Simulation summary

GaBPSb (P3m1), +4.5% (0001) biaxial strain
functional: DFT-PBEsol
volume: 20 Å³ per atom

MgSnN$_{2}$ (R$\bar{3}$m)
functional: DFT-PBEsol
bulk modulus: 170 GPa

RbN$_{3}$ (P4/mmm), (100) biaxial strain, ε$_{∥}$ = +3%, ε$_{⊥}$ = 0
functional: r2SCAN+D3(BJ)
energy relative to the unstrained cell: 5.807 meV/atom
mean in-plane stress, positive in tension: 1.820 GPa

HfTaCN (P4/mmm)
functional: MACE-MPA-0 (machine-learned potential)
lowest optical phonon at the zone centre (negative if imaginary): 111.0 cm⁻¹

CaZn$_{2}$Sb$_{2}$ (P$\bar{3}$m1), -0.5% (0001) biaxial strain
functional: DFT-PBEsol
density of states within about 0.2 eV of the Fermi level: 0.041 states/eV per atom
energy relative to the unstrained cell: 0.383 meV/atom
mean in-plane stress, positive in tension: -0.531 GPa

Sn2SiO4 (Fd-3m)
functional: RPBE
theoretical band gap: 0.0 eV

Nb (Im-3m)
functional: AM05
density of states within about 0.4 eV of the Fermi level: 1.341 states/eV per atom

LaYRu$_{4}$Si$_{4}$ (Cmmm)
functional: LAK
remark: doubtful: it includes the strain energy of another functional's geometry
formation energy: -0.9 eV per atom

ScAlAs$_{2}$ (P$\bar{4}$m2)
functional: DFT-PBEsol
elastic constant C13: 54.68 GPa
elastic constant C33: 99.09 GPa
elastic constant C44: 2.61 GPa
Poisson's ratio (Hill average): 0.440

Sc$_{3}$RhAu$_{2}$ (P$\bar{3}$m1)
functional: BLYP
theoretical band gap: 0.0 eV

rock-salt ScS (Fm-3m)
functional: WC
theoretical band gap: 0.0 eV
lab value: band gap = 0 eV (metallic, no gap)

O3-NaScO2 (R-3m), at 4 GPa
functional: HSEsol
theoretical smallest direct gap: 6.565 eV

GaSb, [001] axis strained uniaxially by +1%
functional: DFT-PBEsol
density: 5.553 g/cm³
mean distance to the nearest neighbour: 2.649 Å
shortest distance from Ga to its first shell of neighbours: 2.649 Å
longest distance from Ga to its first shell of neighbours: 2.649 Å
mean transverse strain: -0.256 %
lab value: unstrained GaSb (zincblende, F-43m): density = 5.614 g/cm³

La$_{3}$Cd$_{2}$Hg (P$\bar{3}$m1)
functional: PET-MAD-S 1.6 (machine-learned potential)
shear modulus (Hill average): 12.18 GPa
Young's modulus (Hill average): 33.74 GPa
highest zone-centre vibration of the computed cell: 102.4 cm⁻¹
energy of mixing from LaCd and LaHg in the Pm-3m structure: -4.756 meV/atom
Poisson's ratio (Hill average): 0.385
longitudinal speed of sound in a polycrystal: 2.893 km/s

hexagonal close-packed Ti, -3.6% (0001) biaxial strain
functional: spline MEAM (force field)
volume: 17 Å³ per atom
lab value: unstrained Ti (P63/mmc): volume = 17.66 Å³/atom (diffraction)

InGaAlN3 (P3m1), -2.4% biaxial strain in the (0001) plane, other dimensions held
functional: DFT-PBEsol
mean distance to the nearest neighbour: 1.918 Å
shortest distance from In to its first shell of neighbours: 2.057 Å
longest distance from In to its first shell of neighbours: 2.145 Å